Simulation summary

HSE06+D3(BJ) predicts that In2Se3 (Cm) has a volume of 24.7 Å³/atom. Experimentally, In2Se3 (R-3m) has a volume of 27.85 Å³/atom (diffraction).
r2SCAN+rVV10 predicts that rhombohedral Sc<sub>6</sub>WO<sub>12</sub> (R-3) has a volume of 11.2 Å³/atom. In experiments on Sc6WO12 (R-3), the volume is 11.66 Å³/atom (diffraction).